C10H8 (space group P21/c), at 1 GPa by r2SCAN+D3(BJ) => min. optical phonon freq. at Γ (imag. as negative) 72.98 cm-1
PrNi₅ (space group P6/mmm), +2.4% (0001) biaxial strain by PBEsol+SOC (remark: doubtful: the cells may differ in a second way, such as a distortion that only some of them made, so their differences needn't come from the stated change) => DOS near E_F (about ±0.2 eV) 2.403 states/eV per atom
SiO₂ (space group I4₁/amd), uniaxial ε_[100] = +1%, ε_⊥ = 0 by DD-RSH-CAM => theoretical direct gap E_g,dir 11.80 eV [lab value: unstrained SiO2 (P42/mnm): optical gap 8.75 eV (single crystal, 290 K, optical absorption threshold)]
CoNi2In3 (space group P4/mmm) by DFT-LDA => net magnetic moment μ 0.1 μB per atom